First-principles data

rVV10 gives rhombohedral Sn3SSe5 (R3, rhombohedral) (+3.6% shear strain between [1-100] and [11-20]) a strain energy of 3.550 meV per atom and a τ of 1.194 GPa. PBEsol predicts that trigonal MgCO3 (P321, trigonal) (+1% uniaxial strain along [0001]) has a lowest zone-centre optic mode frequency (negative when imaginary) of 125.0 cm-1, a Tr(κ_L)/3 at room temperature of 8.617 W/m·K, a 300 K lattice thermal conductivity (LTC) transverse to the c axis of 9.057 W/m·K, a κ_L along the c axis at room temperature of 7.737 W/m·K and an average lattice thermal conductivity of the isotopically pure crystal at room temperature of 8.701 W/m·K. As measured, unstrained MgCO3 (R-3c) has a thermal conductivity of 7.32 W/(m K) (polycrystal, 99% dense, 308 K, steady state). As measured, unstrained MgCO3 (magnesite, R-3c) has a thermal conductivity of 5.83 W/(m K) (polycrystal, 298 K) and a thermal conductivity of 5.84 W/(m K) (293 K). HSE06 predicts that tetragonal Ta2Pb (I4/mmm, tetragonal) has a compression modulus of 165 GPa. G0W0+BSE gives double perovskite Ba2InTaO6 a lowest direct exciton binding energy of 0.972 eV, a photon energy of the first optically allowed exciton resonance of 5.987 eV and a n(589 nm) with excitonic effects of 2.140. PET-OMAD-S (machine-learned potential) gives tetragonal SrPtGa3 (I4mm, tetragonal) a lowest zone-centre optic mode frequency (negative when imaginary) of 76.16 cm-1. PBEsol predicts that monoclinic ordered In0.25Ga0.25Al0.5N (Cm, monoclinic) has an E_form of -0.8 eV/atom. PET-OMAD-S (machine-learned potential) gives tetragonal SrMoIr (P4/nmm, tetragonal) (remark: without LO-TO splitting) a highest Γ-point phonon frequency of 265 cm-1. r2SCAN predicts that hexagonal LaCuO2 (P63/mmc, hexagonal) (-0.5% biaxial strain in the (0001) plane) (remark: without LO-TO splitting) has a highest Γ-point phonon frequency of 715 cm-1. Experimentally, unstrained LaCuO2 (3-layer polytype, R-3m) has a highest zone-centre phonon of 652 cm⁻¹ (powder, Raman).